formula; symmetry; method; remark; result; experiment
SmCoGe; #129; r2SCAN meta-GGA; 4f moments left out; "largest local moment 1.47 Bohr magnetons; spontaneous magnetization 0.00 T; Fermi-level spin polarization magnitude 0.00 %; E(lowest non-FM order) − E(FM) -37 meV per magnetic atom"; -
ReB2-type MnB2; P63/mmc; r2SCAN meta-GGA; -; "largest local moment 0.60 Bohr magnetons; spontaneous magnetization 0.00 T; Fermi-level spin polarization magnitude 0.00 %; E(lowest non-FM order) − E(FM) -10.7 meV per magnetic atom"; "MnB2 (AlB2 type, P6/mmm): saturation moment per atom = 0.0833 μB (bulk magnetic measurements); MnB2 (P6/mmm): ordered moment = 2.6 μB (for Mn, by neutron diffraction)"
K3Mg3Mn2Zn7P9; #156; r2SCAN meta-GGA; -; "largest local moment 3.90 Bohr magnetons; spontaneous magnetization 0.00 T; E(lowest non-FM order) − E(FM) -216 meV per magnetic atom"; -
LiCo2O4; C2/c; r2SCAN+U; -; "largest local moment 1.02 Bohr magnetons; spontaneous magnetization 0.00 T; E(lowest non-FM order) − E(FM) -5 meV per magnetic atom"; -